First-principles data

Crystal & Space group & System & observed & Functional & Remark & Result \\
\hline
NbTa$_{2}$HfN$_{4}$ & P2/m, monoclinic & - & - & MACE-MPA-0 (machine-learned potential) & - & Voigt–Reuss–Hill shear modulus 60.18 GPa; E$_{Hill}$ 169.9 GPa; ν$_{VRH}$ 0.412; polycrystalline longitudinal sound velocity 5.586 km/s; transverse elastic wave velocity in the polycrystal 2.165 km/s; Debye temperature Θ$_{D}$ from the average sound velocity 327.2 K \\
GaYN$_{2}$ & P3m1, trigonal & in the unit cell of InGaN$_{2}$ & - & DFT-PBEsol & - & theoretical bandgap energy 1.16 eV \\
ordered Mg$_{0.5}$Zn$_{0.5}$O & P$\bar{4}$m2, tetragonal & - & - & DFT (r2SCAN) & - & cell volume per atom 11.8 Å^3/atom \\
Pt$_{3}$PbS$_{4}$Se$_{4}$ & P2/m, monoclinic & - & - & rVV10 & - & formation energy from the elements -0.29 eV per atom \\
AgLiCSe$_{3}$ & Cc, monoclinic & - & - & MACE-MPA-0 (machine-learned potential) & without LO-TO splitting & highest-frequency Γ mode without LO–TO splitting 658 1/cm \\
ordered W$_{0.5}$Mo$_{0.5}$Te$_{2}$ & P2$_{1}$/m, monoclinic & ε$_{biax}$ = +1.6% in the (001) plane & - & PBE+D3(BJ) & - & lattice parameter a 6.394 Å; length of lattice vector b 3.538 Å; c-axis length 13.23 Å; theoretical density 8.796 g cm⁻³; mean nearest-neighbour distance 2.743 Å; min. Mo–1NN distance 2.702 Å \\
FeSe & P4/nmm, tetragonal & ε$_{biax}$ = -0.5% in the (001) plane & - & DFT (LDA) & doubtful & electronic DOS in a window of about ±0.2 eV centered on the Fermi energy 0.765 states/eV per atom; Fermi-surface average of v$_{F}$ 2.500 10⁵ m/s \\
ordered Hf$_{0.25}$Zr$_{0.75}$N & C2/m, monoclinic & uniaxial strain ∥ [100]: +2.4%, transverse dimensions constant & - & DFT-PBEsol & - & theoretical bandgap energy 0.00 eV \\
GeSb2STe3 & - & sheet & - & DFT (r2SCAN) & doubtful & conduction band minimum below the vacuum level 4.48 eV \\
bcc Fe & Im-3m & - & bulk modulus 170 GPa (293 K) & MEAM (force field) & - & bulk modulus B 173 GPa \\
ordered Sc$_{0.75}$In$_{0.25}$N & R$\bar{3}$m, rhombohedral & +0.75% uniaxial strain parallel to [1$\bar{1}$00] & - & CHGNet 0.3.0 (machine-learned potential) & - & ΔE vs. the undeformed cell 0.352 meV/atom; stress along the uniaxial loading direction (positive for tension) 1.293 GPa \\
Al$_{2}$FeLa$_{3}$O$_{9}$ & P4/mmm, tetragonal & - & - & DFT-PBE & - & magnetic moment 0.15 μB/atom \\
NiCoHfY & Pmc2$_{1}$, orthorhombic & +0.8% uniaxial strain parallel to [100] & - & DFT-PBE & - & cell volume per atom 17.8 Å^3/atom \\
Ga3AlO6 & Cm & +3% biaxial strain in the (001) plane, other dimensions held & - & DFT-PBE & - & electron effective mass 0.24 m_0 \\
GaIn$_{4}$PAs$_{4}$ & I$\bar{4}$m2, tetragonal & - & - & DFT-PBE & - & formation energy from the elements -0.26 eV per atom \\
FeNi & R$\bar{3}$m, rhombohedral & ε$_{biax}$ = +1% in the (0001) plane & - & DFT-PBEsol & doubtful & ΔE vs. the undeformed cell 2.666 meV/atom \\
Cd$_{2}$PI & R3m, rhombohedral & ε$_{biax}$ = +1.5% in the (0001) plane & - & PBE+D3(BJ) & without LO-TO splitting & highest-frequency Γ mode without LO–TO splitting 301 1/cm \\
KScHf2O6 & Amm2 & - & - & DFT-PBEsol & - & theoretical lowest direct bandgap 3.586 eV \\
GaInPAs & Cm, monoclinic & ε$_{biax}$ = -2.25% in the (001) plane & - & PBEsol+D3 & - & cell volume per atom 23.4 Å^3/atom \\
Ni$_{6}$CoMn & Pmm2, orthorhombic & - & - & DFT-PBE & - & cell volume per atom 11.2 Å^3/atom \\
CSi2 & P3m1 & - & - & PET-OMAD-S (machine-learned potential) & - & cell volume per atom 12.7 Å^3/atom \\
ordered Ge$_{0.25}$Si$_{0.75}$C & Pmm2, orthorhombic & ε$_{biax}$ = -1% in the (001) plane & - & r2SCAN+rVV10 & - & longest center-to-vertex distance in the C coordination polyhedron 1.681 Å; strain perpendicular to the (001) plane -0.137 % \\
Ti$_{7}$Hf$_{2}$ & Amm2, orthorhombic & +3% uniaxial strain parallel to [100] & - & SCAN & - & electronic DOS in a window of about ±0.2 eV centered on the Fermi energy 0.852 states/eV per atom \\
ordered Ge$_{1.5}$Sn$_{1.5}$N$_{4}$ & R$\bar{3}$m, rhombohedral & - & - & SevenNet-l3i5 (machine-learned potential) & - & cell volume per atom 12.0 Å^3/atom \\
Ta3IrO8 & P2/m & - & - & DFT-PBE & - & ⟨d$_{NN}$⟩ (Ir site, 6-fold coordination) 2.058 Å \\
BiCaI & Fmmm, orthorhombic & - & - & DFT-PBE & - & lattice parameter a 7.183 Å; length of lattice vector b 9.675 Å; c-axis length 11.97 Å; theoretical density 6.005 g cm⁻³; mean nearest-neighbour distance 3.152 Å; min. Bi–1NN distance 3.101 Å \\
CoAg & P4/mmm & on the lattice of CoPt & - & DFT-PBEsol & - & mean nearest-neighbour distance 2.628 Å; ⟨d$_{NN}$⟩ (Ag site, 12-fold coordination) 2.638 Å \\
NiCoLa$_{2}$Se$_{6}$ & R$\bar{3}$, rhombohedral & under +3% shear between [1$\bar{1}$00] and [0001] & - & DFT-PBE & - & mean nearest-neighbour distance 2.570 Å; min. Ni–1NN distance 2.478 Å; longest center-to-vertex distance in the Ni coordination polyhedron 2.540 Å \\
Bi2FeAlO6 & R3 & +6.75% shear strain between [1-100] and [0001] & - & DFT-PBEsol & doubtful & electron effective mass 4.79 m_0 \\
MgGeN$_{2}$ & P3m1, trigonal & - & MgGeN2 (Pna21): band gap 4.28 eV (film, optical transmittance) & GW (G₀W₀@PBE) & - & theoretical bandgap energy 1.00 eV \\
CuTi & P$\bar{6}$m2, hexagonal & - & - & DFT (r2SCAN) & - & N(E$_{F}$) 1.024 states/eV per atom; Fermi-surface average of v$_{F}$ 3.136 10⁵ m/s \\
La2ZnPbSi2 & Imm2 & - & - & DFT-PBEsol & - & theoretical density 7.063 g cm⁻³; mean nearest-neighbour distance 2.691 Å; lattice parameter a 4.254 Å; length of lattice vector b 4.500 Å; c-axis length 14.90 Å; ⟨d$_{NN}$⟩ (Zn site, 3-fold coordination) 2.362 Å \\